optB86b-vdW run on trigonal C₂NTa₆ (P312, #149) finished: average DOS within approximately ±0.2 eV of the Fermi level = 0.317 states/eV per atom
HSE06@PBE run on monoclinic GeN₈Si₅ (Pm, #6), (001) biaxial strain, ε = -0.75% finished: computed minimum vertical band gap = 5.673 eV
DFT (PBEsol) run on cubic GaLiPd₂ (Fm3̄m, #225), at the lattice parameters of LiPd₂Sn (remark: without LO-TO splitting) finished: highest-frequency Γ mode without LO–TO splitting = 339 cm-1
DFT (PBE) run on tetragonal O₂Sc₂Se (I4/mmm, #139) finished: direction-averaged hole mass mh (harmonic mean) = 0.490 mₑ
DFT (PBE) run on VFe2Sn (I4/mmm), +0.5% biaxial strain in the (100) plane finished: average volume per atom = 13.7 Å3/atom [lab value: unstrained VFe2Sn (Fm-3m): volume = 13.23 Å³/atom (diffraction)]
DFT (PBE) run on hexagonal Co₈Ga₂NdY (P6/mmm, #191) finished: a-axis lattice constant = 5.133 Å, c-axis length = 7.690 Å
HSEsol run on tetragonal BaTiO3 (P4mm), +2.4% uniaxial strain along [110] finished: computed energy band gap = 3.14 eV [lab value: unstrained BaTiO3 (tetragonal, P4mm): band gap = 3.3 eV]
GLLB-SC run on CuPt-ordered GaInP₂, pressure: 1 GPa finished: computed minimum vertical band gap = 1.563 eV [lab value: GaInP2 (R3m) at ambient pressure: band gap = 1.8 eV (spontaneously ordered sample, approximate value)]
DFT (PBEsol) run on orthorhombic CoFeNiPd (Pmmm, #47), (100) biaxial strain, ε = -1.5% (remark: doubtful) finished: mean carrier speed at the Fermi energy = 3.459 10⁵ m/s
revTPSS run on CdMn2O4 (Fddd) finished: highest spin magnetic moment among all atomic sites = 3.622 Bohr magnetons
PET-MAD-S 1.6 (machine-learned potential) run on tetragonal AlIn₅P₆ (P4̄m2, #115) finished: average volume per atom = 24.8 Å3/atom
r2SCAN+D3(BJ) run on Ga5Al3Se8 (P3m1), +1% biaxial strain in the (0001) plane finished: a-axis lattice constant = 3.787 Å, c-axis length = 32.20 Å, ρ = 4.407 g/cm³, average nearest-neighbour interatomic distance = 2.458 Å, minimum first-shell coordination distance d_min of Al = 2.450 Å, longest Al bond length in the first coordination shell = 2.483 Å